Calculated properties

TaNb5N6 (P-6m2) was studied in DFT-PBEsol, where its density of electronic states g(E) within roughly 0.4 eV on either side of the Fermi level equals 0.210 states/eV per atom.
orthorhombic Fe₂Sc₃Si₃ (No. 63) was studied in DFT-PBE, where its density of electronic states g(E) within roughly 0.4 eV on either side of the Fermi level equals 0.624 states/eV per atom.
Within MS2, orthorhombic HfMo₂Si₂Zr (No. 26) (biaxially strained by +0.8% in the (001) plane) is found to have a density of electronic states g(E) within roughly 0.4 eV on either side of the Fermi level of 0.442 states/eV per atom.
Within DFT-PBE, trigonal Ga₃InN₆Sb₂ (No. 157) is found to have a density of electronic states g(E) within roughly 0.4 eV on either side of the Fermi level of 0.129 states/eV per atom.
Within DFT-PBEsol, hexagonal Fe₆HfSi₆ (No. 191) (remark: not the ground state) is found to have a density of electronic states g(E) within roughly 0.4 eV on either side of the Fermi level of 0.863 states/eV per atom, a spin polarisation of the electronic states near the Fermi level of -42.75 % and a max. atomic spin moment ms of 1.227 Bohr magnetons.
tetragonal IrMn (No. 123) was studied in DFT-PBE, where its density of electronic states g(E) within roughly 0.4 eV on either side of the Fermi level equals 0.980 states/eV per atom and its max. atomic spin moment ms equals 2.133 Bohr magnetons.
Within DFT (LDA), Al2B4N5P (Cm) is found to have a density of electronic states g(E) within roughly 0.4 eV on either side of the Fermi level of 0.088 states/eV per atom.
ZrTa2Mo3C6 (P2/m) was studied in DFT-PBE, where its density of electronic states g(E) within roughly 0.4 eV on either side of the Fermi level equals 0.406 states/eV per atom.
Within DFT (LDA), trigonal Pt₃Se₁₀Ti₂ (No. 164) (biaxially strained by -1.5% in the (11-20) plane) (remark: doubtful) is found to have a density of electronic states g(E) within roughly 0.4 eV on either side of the Fermi level of 0.318 states/eV per atom.
trigonal AlAs₂B₃N₆ (No. 156) (at 4 GPa) was studied in r²SCAN+D4, where its density of electronic states g(E) within roughly 0.4 eV on either side of the Fermi level equals 0.179 states/eV per atom.
Within MS2, hexagonal Fe₆Ge₃LuSi₃ (No. 187) is found to have a density of electronic states g(E) within roughly 0.4 eV on either side of the Fermi level of 0.519 states/eV per atom, a spin polarisation of the electronic states near the Fermi level of -28.68 % and a max. atomic spin moment ms of 1.424 Bohr magnetons.
Within RPBE, monoclinic FeNbTe₄ (No. 6) (biaxially strained by +3% in the (001) plane) is found to have a density of electronic states g(E) within roughly 0.4 eV on either side of the Fermi level of 0.742 states/eV per atom.
Within PBE+D3(BJ), monoclinic Mo₃ReS₅Se₃ (No. 8) is found to have a density of electronic states g(E) within roughly 0.4 eV on either side of the Fermi level of 0.245 states/eV per atom.
orthorhombic B₂Fe₂MnPd (No. 35) was studied in DFT-PBEsol, where its density of electronic states g(E) within roughly 0.4 eV on either side of the Fermi level equals 0.784 states/eV per atom, its spin polarisation of the electronic states near the Fermi level equals -3.05 % and its max. atomic spin moment ms equals 2.038 Bohr magnetons.
trigonal Si₁₁Sn (No. 156) was studied in DFT-PBEsol, where its density of electronic states g(E) within roughly 0.4 eV on either side of the Fermi level equals 0.081 states/eV per atom.
Within SCAN, trigonal C₄Nb₃Ta₃Ti₂ (No. 156) (remark: doubtful) is found to have a density of electronic states g(E) within roughly 0.4 eV on either side of the Fermi level of 0.516 states/eV per atom.
tetragonal barium manganese arsenide (BaMn₂As₂) (No. 139) (ferromagnetic) was studied in rSCAN, where its density of electronic states g(E) within roughly 0.4 eV on either side of the Fermi level equals 0.745 states/eV per atom, its spin polarisation of the electronic states near the Fermi level equals -2.00 % and its max. atomic spin moment ms equals 3.345 Bohr magnetons. In the lab, BaMn2As2 (tetragonal ThCr2Si2-type, I4/mmm) shows an ordered moment of 3.88 μB (for Mn, 10 K, neutron powder diffraction).
Within LDA (VWN), hexagonal Sc₅Sn₃ (No. 193) is found to have a density of electronic states g(E) within roughly 0.4 eV on either side of the Fermi level of 0.806 states/eV per atom.
Within PBEsol+SOC, SiNb2N3 (P-3m1) (-3.6% biaxial strain in the (0001) plane) is found to have a density of electronic states g(E) within roughly 0.4 eV on either side of the Fermi level of 0.291 states/eV per atom.
orthorhombic Hf₂N₃Nb (No. 65) was studied in r²SCAN+rVV10 (remark: doubtful), where its density of electronic states g(E) within roughly 0.4 eV on either side of the Fermi level equals 0.354 states/eV per atom.
Within DFT-PBEsol, orthorhombic HfO₈TaTi₂ (No. 65) (remark: doubtful) is found to have a density of electronic states g(E) within roughly 0.4 eV on either side of the Fermi level of 0.345 states/eV per atom and a spin polarisation of the electronic states near the Fermi level of 52.99 %.
rhombohedral Ba₃IrMn₂O₉ (No. 160) (biaxially strained by -1.5% in the (0001) plane) was studied in DFT-PBEsol (remark: doubtful), where its density of electronic states g(E) within roughly 0.4 eV on either side of the Fermi level equals 0.303 states/eV per atom and its spin polarisation of the electronic states near the Fermi level equals -42.06 %.
Within optB88-vdW, Pt4SSeTe6 (P3m1) (remark: doubtful) is found to have a density of electronic states g(E) within roughly 0.4 eV on either side of the Fermi level of 0.488 states/eV per atom.
Within DFT-PBEsol, tetragonal Al₆Ir₅Rh (No. 123) (at the lattice parameters of RhCo₅Al₆) is found to have a density of electronic states g(E) within roughly 0.4 eV on either side of the Fermi level of 0.182 states/eV per atom.
Within PBE+D3(BJ), orthorhombic Mo₃ReS₈ (No. 44) (biaxially strained by -1% in the (001) plane) is found to have a density of electronic states g(E) within roughly 0.4 eV on either side of the Fermi level of 0.235 states/eV per atom, an E_strained − E_unstrained of 1.727 meV atom⁻¹ and an average in-plane normal stress (+ tensile, − compressive) of -1.498 GPa.
Within DFT-r2SCAN, monoclinic GaIn₂S₂Te₂ (No. 6) (under uniaxial strain of +2% in the [100] direction) is found to have a density of electronic states g(E) within roughly 0.4 eV on either side of the Fermi level of 0.245 states/eV per atom.
Cs4V2S5 (Cm) was studied in optB88-vdW (remark: doubtful), where its density of electronic states g(E) within roughly 0.4 eV on either side of the Fermi level equals 0.371 states/eV per atom and its spin polarisation of the electronic states near the Fermi level equals 84.93 %.
monoclinic Hf₃MoN₆Ti₂ (No. 6) was studied in DFT (LDA), where its density of electronic states g(E) within roughly 0.4 eV on either side of the Fermi level equals 0.378 states/eV per atom.
Within DFT-PBE, WN (P63mc) is found to have a density of electronic states g(E) within roughly 0.4 eV on either side of the Fermi level of 0.388 states/eV per atom.
Within DFT (LDA), L10 FePd (ferromagnetic) is found to have a density of electronic states g(E) within roughly 0.4 eV on either side of the Fermi level of 0.768 states/eV per atom, a spin polarisation of the electronic states near the Fermi level of -58.40 % and a max. atomic spin moment ms of 2.819 Bohr magnetons. In experiments on FePd (P4/mmm), the ordered moment is 3.01 μB (for Fe, extrapolated from room temperature to 0 K, by neutron diffraction).
VMo2N3 (P-6m2) (+2.4% biaxial strain in the (11-20) plane, other dimensions held) was studied in DFT (LDA), where its density of electronic states g(E) within roughly 0.4 eV on either side of the Fermi level equals 0.519 states/eV per atom.
trigonal SSe₂TeZr₂ (No. 156) (under uniaxial strain of -2% in the [1-100] direction) was studied in DFT-PBEsol, where its density of electronic states g(E) within roughly 0.4 eV on either side of the Fermi level equals 0.481 states/eV per atom.